Computed values

Task: estimate the PBEsol result for B1 potassium bromide.
Answer: volume 35.2 Å³ per atom
Experimentally, it has a volume of 35.94 Å³/atom (diffraction).

Task: estimate the PBEsol result for ferroselite (iron diselenide) (+2% [001] uniaxial strain).
Answer: volume 16.1 Å³ per atom
Measurements on unstrained FeSe2 (Pnnm) find a volume of 16.51 Å³/atom (148 K, diffraction).

Q: What does PET-OMAD-S (machine-learned potential) give for NbW2 in I4/mmm?
A: The volume is 16.3 Å³ per atom.

Q: What does PET-MAD-S 1.6+D3(BJ) (machine-learned potential) give for NaInSe2 in R-3m (+1.2% biaxial strain in the (0001) plane)?
A: The volume is 23.8 Å³ per atom.
Experimentally, unstrained NaInSe2 (R-3m) has a volume of 23.79 Å³/atom (diffraction).

Task: estimate the PET-OMat-S (machine-learned potential) result for cubic perovskite KTO (-1.2% (001) biaxial strain).
Answer: volume 12.8 Å³ per atom
Experiment gives unstrained KTaO3 (Pm-3m) a volume of 12.69 Å³/atom (298 K, diffraction).

Q: What does PET-OMAD-S (machine-learned potential) give for α-alane?
A: The volume is 8.0 Å³ per atom.
Experiment gives AlH3 (Pnnm) a volume of 9.52 Å³/atom (293 K, diffraction).

Task: estimate the PBE result for cubic gallium(III) arsenide (0.5 GPa).
Answer: volume 23.8 Å³ per atom
In experiments on GaAs (F-43m) at ambient pressure, the volume is 22.59 Å³/atom (diffraction).

Task: estimate the r2SCAN result for galena (lead(II) sulfide) in Fm-3m (+1.5% (001) biaxial strain).
Answer: volume 27.4 Å³ per atom
In the lab, unstrained PbS (Fm-3m) shows a volume of 25.91 Å³/atom (150 K, diffraction).

Task: estimate the GFN1-xTB (tight binding) result for AlInPAs in P3m1.
Answer: volume 23.7 Å³ per atom

Task: estimate the GFN1-xTB (tight binding) result for Ti in P6/mmm (at 12 GPa).
Answer: volume 16.9 Å³ per atom
As measured, Ti (P63/mmc) at ambient pressure has a volume of 17.66 Å³/atom (diffraction).

Task: estimate the PBE result for Al (aluminum) in Fm-3m.
Answer: volume 16.5 Å³ per atom
Measurements on Al (Fm-3m) find a volume of 16.60 Å³/atom (diffraction).

Q: What does PBEsol give for rock-salt SrS in Fm-3m (+3% biaxial strain in the (111) plane)?
A: The volume is 27.5 Å³ per atom.
Measurements on unstrained SrS (Fm-3m) find a volume of 27.26 Å³/atom (diffraction).